{"compound": "cubic Laves phase ZrZn2", "system": "Nb-on-Zr substitution, 1-in-8 replacement", "method": "r2SCAN", "lattice constant a [Å]": 7.313, "mean distance from the doped site to its 16 nearest neighbours [Å]": 3.033, "change in volume per atom [%]": -1.320}
{"compound": "Nb3AsP2", "space_group": "C2", "system": "Ge substituting for P (site 2 of 3), 1 in 12", "method": "r2SCAN", "lattice constant a [Å]": 4.793, "lattice constant b [Å]": 11.57, "lattice constant c [Å]": 7.565, "mean distance from the doped site to its 6 nearest neighbours [Å]": 2.607, "change in volume per atom [%]": 0.534}
{"compound": "ordered In0.5Al0.5Sb", "space_group": "Cm", "method": "PBEsol", "lattice constant a [Å]": 14.85, "lattice constant b [Å]": 4.487, "lattice constant c [Å]": 7.757, "β of the conventional cell [°]": 100.0}
{"compound": "Li2Co3NbO8", "space_group": "R-3m", "system": "Mg-on-Co substitution, 1-in-6 replacement", "method": "PBE", "lattice constant a [Å]": 5.839, "lattice constant c [Å]": 14.25, "mean distance from the doped site to its 6 nearest neighbours [Å]": 2.073, "change in volume per atom [%]": 2.087}
{"compound": "HfZr2TiSi4", "space_group": "Pm", "system": "Mn-on-Zr substitution (site 1 of 2), 1-in-8 replacement", "method": "PBE", "lattice constant a [Å]": 5.215, "lattice constant b [Å]": 3.749, "lattice constant c [Å]": 6.836, "mean distance from the doped site to its 7 nearest neighbours [Å]": 2.644, "change in volume per atom [%]": -1.468}
{"compound": "Pd5InAs", "space_group": "P4/mmm", "system": "Pt-on-Pd substitution (12-fold site), 1-in-20 replacement", "method": "PBEsol", "lattice constant a [Å]": 3.987, "lattice constant c [Å]": 6.976, "mean distance from the doped site to its 12 nearest neighbours [Å]": 2.828, "change in volume per atom [%]": 0.108}
{"compound": "AgCuO", "space_group": "Cmme", "system": "Ni substituting for Ag, 1 in 8", "method": "PBE", "lattice constant a [Å]": 5.961, "lattice constant b [Å]": 7.342, "lattice constant c [Å]": 4.295, "mean distance from the doped site to its 2 nearest neighbours [Å]": 1.837, "change in volume per atom [%]": -2.270}
{"compound": "ordered In0.5Ga0.5As", "space_group": "Cm", "method": "PBEsol", "lattice constant a [Å]": 13.78, "lattice constant b [Å]": 4.156, "lattice constant c [Å]": 7.219, "β of the conventional cell [°]": 99.92}
{"compound": "alpha-germanium nitride", "system": "O-on-N substitution (site 2 of 4), 1-in-16 replacement", "method": "PBE", "lattice constant a [Å]": 8.407, "lattice constant c [Å]": 6.029, "mean distance from the doped site to its 3 nearest neighbours [Å]": 1.950, "change in volume per atom [%]": 1.941}
{"compound": "Na2LiSc3S6", "space_group": "P2/m", "method": "PBE", "lattice constant a [Å]": 6.399, "lattice constant b [Å]": 3.806, "lattice constant c [Å]": 9.192}
{"compound": "KNaTiF6", "space_group": "F-43m", "system": "Rb substituting for K, 1 in 4", "method": "PBE", "lattice constant a [Å]": 8.441, "mean distance from the doped site to its 12 nearest neighbours [Å]": 3.028, "change in volume per atom [%]": 0.937}
{"compound": "Ta2NbN3", "space_group": "P3", "method": "r2SCAN", "lattice constant a [Å]": 5.208, "lattice constant c [Å]": 5.818}
{"compound": "Nb2W2Mo", "space_group": "Cm", "system": "Zr-on-Nb substitution (8-fold site), 16.7% Zr substitution", "method": "r2SCAN", "lattice constant a [Å]": 10.22, "lattice constant b [Å]": 3.210, "lattice constant c [Å]": 7.217, "mean distance from the doped site to its 8 nearest neighbours [Å]": 2.839, "change in volume per atom [%]": 1.291}
{"compound": "α-RbC2N3", "method": "PBEsol", "lattice constant a [Å]": 8.548, "lattice constant b [Å]": 6.502, "density [g/cm³]": 2.382, "mean distance to the nearest neighbour [Å]": 1.488, "shortest distance between two atoms [Å]": 1.177, "measured": "a = 8.561, b = 6.617, c = 7.651 Å (powder X-ray diffraction, on the paper's own axes)"}
{"compound": "face-centered cubic nickel", "method": "PBEsol", "lattice constant a [Å]": 3.463, "density [g/cm³]": 9.387, "mean distance to the nearest neighbour [Å]": 2.449, "shortest distance between two atoms [Å]": 2.449, "measured": "a = 3.525 Å (powder XRD), density 8.9 g/cm³ (cubic, 293 K)"}
{"compound": "nickel trialuminide", "space_group": "R-3m", "method": "PBE", "lattice constant a [Å]": 2.863, "lattice constant c [Å]": 24.64, "density [g/cm³]": 3.978, "mean distance to the nearest neighbour [Å]": 2.553, "shortest distance between two atoms [Å]": 2.467, "measured": "NiAl3 (Pnma): density 4 g/cm³"}
{"compound": "Mg2Zn2S3Se", "space_group": "P3m1", "system": "Sb-on-S substitution (next to 1 Mg and 3 Zn), doped with 16.7% antimony, biaxially strained by +1.6% in the ordered crystal's own (0001) plane", "method": "PBEsol", "lattice constant a [Å]": 4.007, "lattice constant c [Å]": 13.21, "mean distance from the doped site to its 4 nearest neighbours [Å]": 2.698, "change in volume per atom [%]": 4.051}
{"compound": "Fe2PtPd", "space_group": "Cmmm", "system": "Au substituting for Pd, 12.5% Au", "method": "PBEsol", "lattice constant a [Å]": 5.366, "lattice constant b [Å]": 7.424, "lattice constant c [Å]": 2.682, "mean distance from the doped site to its 12 nearest neighbours [Å]": 2.686, "change in volume per atom [%]": 0.592}
{"compound": "Zr2CN", "space_group": "R-3m", "method": "PBEsol", "lattice constant a [Å]": 3.264, "lattice constant c [Å]": 16.00, "density [g/cm³]": 7.036, "mean distance to the nearest neighbour [Å]": 2.305, "shortest distance between two atoms [Å]": 2.302}
{"compound": "Ta2ZnS4", "space_group": "P-3m1", "method": "PBE+D3(BJ)", "lattice constant a [Å]": 3.360, "lattice constant c [Å]": 12.06}
{"compound": "WSeTe", "system": "two-dimensional crystal", "method": "PBEsol", "lattice constant a [Å]": 3.382, "height between the outermost atoms [Å]": 3.487}
{"compound": "CoNiAl2", "space_group": "Fm-3m", "system": "Pd-on-Co substitution, 1-in-8 replacement", "method": "PBE", "lattice constant a [Å]": 5.788, "mean distance from the doped site to its 8 nearest neighbours [Å]": 2.568, "change in volume per atom [%]": 1.562}
{"compound": "Mg4Ta2Se9", "space_group": "P-3c1", "method": "PBEsol", "lattice constant a [Å]": 6.611, "lattice constant c [Å]": 18.04}
{"compound": "Rb3Cr2Cl9", "space_group": "P6_3/mmc", "method": "PBEsol", "lattice constant a [Å]": 6.940, "lattice constant c [Å]": 17.66, "measured": "a = 6.988, c = 17.633 Å (single crystal, 296 K, single-crystal X-ray diffraction)"}